Computed values

Within r2SCAN, BaPt(SO4)2 (C2/m) is found to have a V/N of 15.9 A^3/atom.
RuO2 (P42/mnm) was studied in r2SCAN, where its V/N equals 10.5 A^3/atom. When RuO2 (P42/mnm) is measured, the volume is 10.46 Å³/atom (diffraction).
Within r2SCAN, SrMg₂Ga₂N₄ (strontium magnesium gallium nitride) (Cm) is found to have a V/N of 12.8 A^3/atom.
InGa₂N₃ (indium gallium nitride) (Cc) was studied in r2SCAN, where its V/N equals 12.6 A^3/atom.
Within r²SCAN+rVV10, Ga₂TeSe₄ (I4/m) is found to have a V/N of 25.8 A^3/atom.
Within r²SCAN+rVV10, CsSmS₂ (cesium samarium sulfide) (R-3m) is found to have a V/N of 29.9 A^3/atom.
Within r2SCAN, IrAsS (Pca2₁) is found to have a V/N of 16.4 A^3/atom.
BaZr₂O₅ (barium zirconium oxide) (C2/m) was studied in r2SCAN, where its V/N equals 15.2 A^3/atom.
Na4SrSi3O9 (R32) was studied in r2SCAN, where its V/N equals 12.9 A^3/atom.
Ca3Rh2Ge3O12 (Ia-3d) was studied in r2SCAN, where its V/N equals 11.8 A^3/atom.
Within r2SCAN, MoSBr (F-43m) is found to have a V/N of 21.0 A^3/atom.
ZnSrAsO (P-3m1) was studied in r2SCAN, where its V/N equals 19.6 A^3/atom.
Within r2SCAN, BaBr2F8 (I-4) is found to have a V/N of 17.1 A^3/atom.
La₄SiO₈ (Pnma) was studied in r2SCAN, where its V/N equals 15.4 A^3/atom.
Within r²SCAN+rVV10, CoInTiS₃ (cobalt indium titanium sulfide) (P2₁/m) is found to have a V/N of 19.8 A^3/atom.
Within r2SCAN, BaBiO₄B (Pnma) is found to have a V/N of 15.4 A^3/atom.
Within r2SCAN, antifluorite Li2S (Fm-3m) is found to have a V/N of 15.3 A^3/atom. In experiments on Li2S (Fm-3m), the volume is 15.62 Å³/atom (diffraction).
Within r2SCAN, RbGaCr2O8 (C2/m) is found to have a V/N of 15.6 A^3/atom.
Ta₃O₇F (Cmmm) was studied in r2SCAN, where its V/N equals 12.2 A^3/atom.
Within r2SCAN, LiNbO3-type ReLiO₃ is found to have a V/N of 10.0 A^3/atom.
Fe₁₅O₁₆ (iron oxide) (P1) was studied in r²SCAN+U, where its V/N equals 10.7 A^3/atom.
ScNi4Au (F-43m) was studied in r2SCAN, where its V/N equals 12.9 A^3/atom.
Sc₄SiS₃ (I4/mmm) was studied in r2SCAN, where its V/N equals 18.4 A^3/atom.
Within r²SCAN+U, AlNiAg₂F₇ weberite is found to have a V/N of 12.5 A^3/atom.